Calculated properties

At the DFT-PBE level, silicon-site germanium in Al1 C4 Si1 Ta6 (P-6m2, #187) (1 of 4 replaced) shows a density of electronic states g(E) within roughly 0.4 eV on either side of the Fermi level of 0.334 states/eV per atom. According to DFT-PBEsol, a full-Heusler MnCo2Sb(110) slab (4.2 Å thick layer) has a net magnetization of 1.22 Bohr magnetons per atom. At the DFT-PBE level, a neutral Al-on-V antisite in ZrVAl6 (P4/mmm) (32-atom cell) shows a density of electronic states g(E) within roughly 0.4 eV on either side of the Fermi level of 0.490 states/eV per atom, a spin polarization ratio near the Fermi energy of 16.57 %, a total spin magnetic moment of the cell of 3.975 Bohr magnetons and a maximum site-projected spin moment of 1.472 Bohr magnetons. Experiment gives undoped GeO2 (rutile, P42/mnm) a band gap of 4.6 eV (single crystal, spectroscopic ellipsometry). At the DFT-PBEsol level, germanium-site gallium in rutile GeO2 (P42/mnm, #136) (1 of 8 replaced) shows a theoretical width of the largest electronic gap close to EF of 1.784 eV and a theoretical gap between the highest occupied and lowest unoccupied levels of 0.000 eV. According to DFT-PBE, ordered Hf0.5Zr0.5O2 (P21, #4) has a theoretical direct gap Eg,dir of 3.790 eV. At the PET-MAD-S 1.6 (machine-learned potential) level, sulfur-site phosphorus (site 1 of 4) in Pb5 S4 Se3 Sn2 (C2, #5) (1 of 8 replaced) shows an energy of substitution of 1.19 eV. At the PBEsol+D3(BJ) level, a neutral indium-on-gallium antisite in Al2 Ga1 In1 O6 (R3, #146) (40-atom cell, chemical potentials of the pure elements) (remark: doubtful: it includes the strain energy of another functional's geometry) shows a ΔEf of 0.78 eV. At the DFT (LDA) level, the (110) surface of NiMg (Pm-3m) (6.4 Å film) shows a density of electronic states g(E) within roughly 0.2 eV on either side of the Fermi level of 0.499 states/eV per atom. At the PET-MAD-S 1.6 (machine-learned potential) level, C2 Ge1 Re4 Si1 Y2 (Amm2, #38) shows an E_form of -0.48 eV/atom. At the DFT-PBEsol level, S1 Se1 Ta2 Te6 W2 (Pm, #6) shows a density of electronic states g(E) within roughly 0.4 eV on either side of the Fermi level of 0.425 states/eV per atom and an E_mix (ref. WTaSeTe3 and WTaSTe3, both Pm) of 2.896 meV/atom. At the DFT-PBE level, C1 Hf1 N3 Zr3 (Amm2, #38) shows a volume of 12.3 Å3/atom. According to DFT-PBEsol, niobium-site zirconium in Co2 Nb1 Ni1 (P4/mmm, #123) (25% Zr substitution) (remark: doubtful: the average over energy may be far from the value at the Fermi level itself, and can even change the other way) has a spin polarization ratio near the Fermi energy of -38.30 %. According to DFT-PBE, an anti-rutile Ti2N(001) slab (7.6 Å thick layer) has an average nearest-neighbor distance of 2.007 angstrom, a slab thickness d between the centres of the outermost atoms of 6.036 angstrom and a shortest interatomic distance d_min of 1.916 angstrom. According to DFT-PBEsol, the neutral oxygen vacancy (next to 2 Al and 1 Ta) in alumotantite (AlTaO4) (48-atom cell, chemical potentials of the pure elements) has a ΔEf of 6.80 eV. At the DFT-PBEsol level, ordered Si0.5Ge0.5 (P1, #1) shows a unit-cell edge length a of 3.932 angstrom, a length of lattice vector b of 6.802 angstrom and a c of 6.804 angstrom. At the DFT-PBEsol level, the (010) surface of GeSi2N4 (P21/m) (5.9 Å film) shows a theoretical band-gap energy of 1.60 eV. At the DFT-PBE level, the neutral selenium vacancy in pyrite-type CuSe2 (24-atom supercell) shows a density of electronic states g(E) within roughly 0.4 eV on either side of the Fermi level of 0.569 states/eV per atom. According to DFT (LDA), a B2 Nb1 W1(010) slab (Amm2, #38) (8.0 Å thick layer) has a work function Φ of 4.68 eV. At the PBE0@PBE level, a neutral selenium-on-tellurium antisite (next to 1 Bi and 2 Sb) in a sheet of Bi2 Sb2 Se1 Te5 (20-atom supercell) (remark: doubtful) shows an electron affinity χ of 4.27 eV. At the DFT-PBEsol level, Cl1 Eu4 F7 (P-43m, #215) shows a net magnetization of 2.33 Bohr magnetons per atom. According to DFT (LDA), a two-dimensional structure of Mo1 S6 W2 (Cm, #8) (2-layer) has a theoretical direct gap Eg,dir of 1.202 eV. At the CHGNet 0.3.0 (machine-learned potential) level, an O5 Ru1 W1(010) slab (Amm2, #38) (7.8 Å thick layer) shows a surface energy per unit area of 0.43 J/m2. According to DFT-PBEsol, ordered Hf0.6Zr0.4C (Immm, #71) has a density of electronic states g(E) within roughly 0.2 eV on either side of the Fermi level of 0.143 states/eV per atom. At the DFT-PBEsol level, a Cu1 Sc1(010) slab (Cmcm, #63) (4.9 Å thick layer) shows a density of electronic states g(E) within roughly 0.2 eV on either side of the Fermi level of 1.141 states/eV per atom.